indium hafnium sulfide InHfS$_2$ (#166)
functional: r2SCAN
formation energy: -1.27 eV per atom

calcium zinc nitride CaZn$_2$N$_2$ (#164)
functional: r2SCAN
formation energy: -0.53 eV per atom

CaNiBN (#129), element: Ni
functional: r2SCAN
mean screening shift of Ni 2p3/2: 0.02 eV

Co4NdB4 (P4_2/n, #86)
functional: r2SCAN+rVV10
remark: 4f moments left out; the magnetic order is undecided
magnetic moment: 0.00 μB per atom

Cs2ZrCl6 (Fm-3m)
functional: r2SCAN+rVV10
highest vibration at Γ, without the longitudinal shift: 323 cm⁻¹
strongest Raman line between 120 and 400 cm⁻¹: 162 cm⁻¹
scattering efficiency of the strongest Raman line between 120 and 400 cm⁻¹: 271.0 10⁻⁹ per cm and steradian
scattering efficiency of all the Raman lines between 120 and 400 cm⁻¹, longitudinal ones aside: 419.6 10⁻⁹ per cm and steradian
share of the strongest Raman line between 120 and 400 cm⁻¹ in the spectrum's area: 61 %

beta-CdC$_2$O$_4$
functional: r2SCAN+rVV10
remark: without LO-TO splitting
highest zone-center phonon: 1626 cm⁻¹

Pa-Ni compound PaNi$_2$ (#227)
functional: PET-OMat, quasi-harmonic to first order, on a structure that the potential relaxed and DFT didn't
thermal expansion along c at 300 K by a learned potential: 16.6 10⁻⁶/K

Sn$_2$O$_3$F$_2$ (#12)
functional: r2SCAN
calculated band gap: 2.12 eV

YTiO3F (C2/m)
functional: HSE06
calculated least direct gap: 5.34 eV

barium gallium germanide BaGaGe (#187)
functional: r2SCAN
volume: 27.7 Å³ per atom

CsCdScSe3 (Cmcm)
functional: HSE06
calculated band gap: 2.66 eV

strontium tin germanide SrSnGe (#63)
functional: r2SCAN
width of the hyperbolic range of photon energy: 1.11 eV
chroma C*: 9
lightness L*: 76
redness a*: -2
yellowness b*: 9
least plasma energy over polarisations: 1.61 eV

La-Ni-Pt compound La$_2$NiPt (#38)
functional: PBEsol
logarithmic mean energy of the phonons that couple: 8.4 meV
London penetration depth without defects: 49 nm
coherence length without defects: 873 nm
product of λ and the phonons' mean square energy: 49 meV²

ytterbium magnesium fluoride Yb$_2$MgF$_6$ (#139), NM calculation
functional: r2SCAN
formation energy: -3.83 eV per atom

TaOF$_3$ (#63)
functional: r2SCAN+rVV10
calculated band gap: 3.75 eV

yttrium chromium boride YCrB$_4$ (#65)
functional: r2SCAN
largest atomic moment: 1.68 μB
magnetisation: 0.00 T
size of the spin polarisation at Fermi level: 0.0 %
lead of parallel spins over the best other order: -235 meV per magnetic atom

RbGeCl$_3$ (#160)
functional: HSE06
calculated band gap: 2.04 eV
experiment: RbGeCl3 (P21/m): optical gap = 3.9 eV (powder, UV-visible absorption edge)

LiMoSbO6 (Pbcn)
functional: HSE06
calculated band gap: 2.95 eV

B1 ScP
functional: r2SCAN
density: 3.35 g/cm³
energy above competing phases: -267 meV/atom
cohesive energy: 5.40 eV/atom
states at Fermi level: 0.10 per eV per atom
experiment: density = 3.364 g/cm³ (X-ray), cohesive energy = 1062 kJ/mol (heats of formation)

TaCoB2 (Pnma)
functional: r2SCAN
root-mean-square Fermi velocity: 2.18 10⁵ m/s

lithium copper zirconium sulfide LiCuZrS$_3$ (#36)
functional: r2SCAN, of the electrons alone, at long wavelengths
birefringence: 0.783
refractive index: 2.882

magnesium tin oxide Mg$_2$SnO$_4$ (#65)
functional: r2SCAN
electron effective mass: 0.36 electron masses

cesium silver lead chloride Cs$_2$AgPbCl$_5$ (#46)
functional: r2SCAN
formation energy: -1.62 eV per atom

L12 Ni$_3$Al
functional: r2SCAN
root-mean-square Fermi velocity: 4.17 10⁵ m/s
excess of the majority spin's squared plasma frequency over the minority's: 0.8 eV²

magnesium titanium hydride MgTiH$_4$ (#166)
functional: r2SCAN
density: 2.75 g/cm³
energy above competing phases: 32 meV/atom
cohesive energy: 3.00 eV/atom

pyrite-type PdAs$_2$
functional: r2SCAN
mean absorption of a small sphere in water from 700 to 1350 nm: 2.9 μm² per μm³
mean absorption of a small sphere in water from 400 to 700 nm: 8.6 μm² per μm³

cesium copper manganese telluride CsCuMnTe$_2$ (#119)
functional: r2SCAN+rVV10
density: 5.68 g/cm³
energy above competing phases: -11 meV/atom
cohesive energy: 3.43 eV/atom

barium palladium phosphide BaPdP$_2$ (#63)
functional: r2SCAN
density: 5.31 g/cm³
energy above competing phases: -23 meV/atom
cohesive energy: 4.22 eV/atom
states at Fermi level: 0.19 per eV per atom

copper niobium chloride Cu$_2$NbCl$_7$ (#1)
functional: r2SCAN+D4
density: 3.40 g/cm³

NaBO$_2$ (#14)
functional: PBEsol
strongest Raman line above 50 cm⁻¹: 1492 cm⁻¹
scattering efficiency of the strongest Raman line above 50 cm⁻¹: 30.3 10⁻⁹ per cm and steradian
scattering efficiency of all the Raman lines above 50 cm⁻¹, longitudinal ones aside: 91.6 10⁻⁹ per cm and steradian
share of the strongest Raman line in the spectrum's area: 33 %
highest vibration at Γ, without the longitudinal shift: 1492 cm⁻¹

niobium telluride Nb$_3$Te$_4$ (#176)
functional: r2SCAN
density: 7.07 g/cm³
energy above competing phases: -42 meV/atom
cohesive energy: 4.61 eV/atom
states at Fermi level: 0.48 per eV per atom

actinium ruthenium silicide AcRuSi (#129)
functional: r2SCAN
remark: the magnetic order is undecided
largest atomic moment: 0.02 μB
magnetisation: 0.02 T
size of the spin polarisation at Fermi level: 4 %